| compound | space group | case | functional | calculated smallest direct gap [eV] | experiment |
|---|---|---|---|---|---|
| GaAlN2 | P3m1 | (11-20) surface plane, d_slab = 6.3 Å | PBE0@PBE | 4.140 | - |
| wurtzite zinc telluride | P63mc | - | HSE06@PBE | 2.271 | ZnTe (P63mc): band gap 2.3 eV (nanostructure, micro-photoluminescence of single nanowires at room temperature) |
| alpha-sodium trioxovanadate(V) | - | (001) surface plane, d_slab = 5.6 Å | LDA | 3.064 | bulk NaVO3 (C2/c): band gap 3.1 eV (powder, 295 K, diffuse reflectance) |
| SrSnS3 | Pnma | (010) surface plane, d_slab = 3.9 Å | r²SCAN | 3.046 | - |
| Ga3P2As | I-4m2 | (100) surface plane, d_slab = 5.8 Å | HSE06@PBE | 1.423 | - |
| WSSe | R3m | - | PBE+D3(BJ) | 1.812 | WSSe (alloy, P63/mmc): optical gap 1.77 eV (1 layer, micro-photoluminescence peak) |
| Bi3SbSeTe5 | Cm | - | HSE06+D3(BJ) | 0.896 | - |
| α-quartz germania | P3221 | - | RPBE | 3.719 | band gap 6.6 eV (hexagonal, quartz type) |
| CdZnSe2 | Pmc21 | (010) surface plane, d_slab = 7.2 Å | HSE06@PBE | 2.445 | bulk CdZnSe2 (alloy, F-43m): band gap 2.1 eV (experimental value quoted from Adachi's 2009 compilation) |
| beta-SbO2 | C2/c | - | PBE | 2.376 | SbO2 (Pna21): band gap 3.26 eV (powder, UV-vis absorption at room temperature) |
| InAl2As3 | Imm2 | (010) surface, 12.4 Å film | SCAN | 1.522 | - |
| lithium hexafluoroaurate | R-3 | (10-10) surface plane, d_slab = 4.3 Å | HSE06@PBE | 2.441 | - |